First-principles data

We ran r2SCAN meta-GGA on CdZn6Te7 (space group R3m) and found that its mean atomic volume is 29.5 Å^3/atom. In experiments on BaGe2 (I41/amd), the volume is 27.93 Å³/atom (diffraction). When BaGe2 (barium digermanide) (space group P6/mmm) is calculated with PET-OMat-S (machine-learned potential), the mean atomic volume is 29.0 Å^3/atom. When Y3PtCd2 (space group P-3m1) is calculated with MACE-MPA-0 (machine-learned potential), the mean atomic volume is 24.4 Å^3/atom. In the lab, unstrained ZrPo (P63/mmc) shows a volume of 24.30 Å³/atom (diffraction). We ran HSE06 hybrid DFT on ZrPo (space group P6_3/mmc) (ε_[1-100] = +0.5%, uniaxial) and found that its mean atomic volume is 25.6 Å^3/atom. When Au6ZnGa (space group P-6m2) is calculated with SOGGA11, the mean atomic volume is 16.9 Å^3/atom. When NiAs-type ScTe (space group P63/mmc) (-1% biaxial strain in the (10-10) plane) is calculated with r2SCAN meta-GGA, the mean atomic volume is 25.5 Å^3/atom. When La3RuSn (space group Pm-3m) (under 1 GPa pressure) is calculated with HSE12s, the mean atomic volume is 31.4 Å^3/atom. When Sc2GeTe (space group P3m1) is calculated with DFT (PBEsol), the mean atomic volume is 22.7 Å^3/atom. We ran WC on MgGe2 (space group P6/mmm) and found that its mean atomic volume is 18.9 Å^3/atom. Experiment gives C22H4F8O2 (P-1) at ambient pressure a volume of 11.08 Å³/atom (296 K, diffraction). We ran HSE06+D3(BJ) on C22H4F8O2 (space group P-1) (at 2 GPa) and found that its mean atomic volume is 9.8 Å^3/atom. In the lab, unstrained Y6WO12 (R-3) shows a volume of 13.45 Å³/atom (diffraction). When Y6WO12 (space group R-3) (ε_[0001] = +1%, uniaxial) is calculated with MACE-MPA-0 (machine-learned potential), the mean atomic volume is 14.1 Å^3/atom. We ran r2SCAN meta-GGA on Li2CdSiS2Se2 (space group C2) and found that its mean atomic volume is 22.1 Å^3/atom.